Simulation summary

At the PBEsol+SOC level, tetragonal TiTaV2Ge2 in P4mm, #99 shows a near-Fermi-level density of states (DOS, window half-width ≈ 0.2 eV) of 0.485 states/eV per atom.

According to SOGGA, cubic LiTiPdGa in F-43m, #216 has a hole effective mass (harmonic mean over directions) of 1.023 m₀, a Hill-averaged shear modulus GH of 72.08 GPa, a Hill Young's modulus EH of 183.2 GPa, an elastic stiffness coefficient c11 of 179.7 GPa and an elastic stiffness coefficient c12 of 109.9 GPa.

At the DFT-LDA level, rhombohedral CdCN2 (cadmium cyanamide) in R-3m, #166 shows a ΔEf of 1.3 eV atom⁻¹.

According to DD-r²SCANH, rock-salt thallium(I) bromide has a theoretical direct band gap of 3.590 eV. In the lab, TlBr (Pm-3m) shows a smallest direct gap of 3.05 eV (optical).

At the rSCAN level, Ta2WIr in Fm-3m shows a V/N of 16 Å^3/atom.

According to hybrid DFT (HSE06), orthorhombic Al3BP3As in Pmm2, #25 (+0.75% biaxial strain parallel to (001)) has a theoretical direct band gap of 1.520 eV.

According to PET-MAD-S 1.6 (machine-learned potential), monoclinic CsRbGe2F6 in Pm, #6 (constrained to the CsKGe2F6 lattice) has a lowest zone-center optical phonon frequency (negative if imaginary) of 31.86 cm-1.

According to hybrid DFT (HSE06), rhombohedral MgO (magnesium oxide) in R3m, #160 (constrained to the ZnO lattice) has a theoretical direct band gap of 5.246 eV. In the lab, unstrained MgO (Fm-3m) shows a band gap of 7.8 eV (direct).

At the rSCAN level, cubic ZrNb3C4 in Pm-3m, #221 shows a V/N of 12 Å^3/atom.

According to DFT (PBEsol), orthorhombic InAlBi2 in Pmmn, #59 has a near-Fermi-level density of states (DOS, window half-width ≈ 0.2 eV) of 0.412 states/eV per atom.

According to DFT (PBEsol), NiCu2Pt in P4/mmm (remark: without LO-TO splitting) has a highest-frequency Γ mode without LO–TO splitting of 254 cm-1.

At the GFN1-xTB (tight binding) level, hexagonal SiC (silicon carbide) in P-6m2, #187 (uniaxial [0001] strain of -3%, laterally clamped) shows a strain energy per atom of 0.916 meV/atom and a uniaxial normal stress (compression negative) of -0.644 GPa.

At the vdW-DF3-opt1 level, tetragonal Cs3RbTe2 in P-4m2, #115 shows a hole effective mass (harmonic mean over directions) of 1.735 m₀, a Hill-averaged shear modulus GH of 4.04 GPa, a Hill Young's modulus EH of 10.93 GPa, an elastic stiffness coefficient c11 of 17.78 GPa and an elastic stiffness coefficient c12 of 10.38 GPa.

At the DFT (PBEsol) level, CdZn3O4 in P-4m2 shows a ΔEf of -1.3 eV atom⁻¹.

According to DFT-LDA, tetragonal Zn2SiO4 (zinc silicate) in I-42m, #121 (uniaxial [001] strain of +1%) has a strain energy per atom of 0.124 meV/atom and a uniaxial normal stress (compression negative) of 0.346 GPa.

At the TM level, monoclinic YLu3O8 in Cm, #8 shows a theoretical direct band gap of 3.964 eV.

According to DFT (r2SCAN), orthorhombic CdAlInO4 in Imma, #74 has a ΔEf of -2.2 eV atom⁻¹.

At the DFT (r2SCAN) level, CsRb4Cl5 in Immm shows a lowest zone-center optical phonon frequency (negative if imaginary) of 34.30 cm-1, an average high-frequency dielectric constant of 2.262 and a static refractive index n(0) averaged over directions of 1.504.

According to PET-MAD-S 1.6 (machine-learned potential), cubic boron phosphide (uniaxial [001] strain of -0.8%) (remark: without LO-TO splitting) has a highest-frequency Γ mode without LO–TO splitting of 809 cm-1. In the lab, unstrained BP (zinc blende, F-43m) shows a highest zone-centre phonon of 794 cm⁻¹ (300 K, Raman scattering).

At the DFT (PBEsol) level, rhombohedral BaRh2Si in R-3m, #166 shows a Debye temperature from elastic constants of 221.7 K.

According to DFT (r2SCAN), tetragonal PtCu4 in I4/m, #87 has a cell length a of 5.765 Å, a lattice parameter c of 3.710 Å, a density ρ of 12.10 g cm⁻³, an average distance from each atom to its closest neighbor of 2.537 Å and an average distance between Pt and its 12 nearest neighbours of 2.603 Å.

At the SCAN+rVV10 level, orthorhombic Cu2ZnSiS2Se2 in Fmm2, #42 (remark: doubtful: it includes the strain energy of another functional's geometry) shows a ΔEf of -0.6 eV atom⁻¹.

According to BEEF-vdW, monoclinic MgGa2Se2Te2 in C2, #5 (+1% biaxial strain parallel to (100)) has a V/N of 31 Å^3/atom.

According to PET-OMAD-S (machine-learned potential), orthorhombic Ga3AlBAs5 in Imm2, #44 has a V/N of 21 Å^3/atom.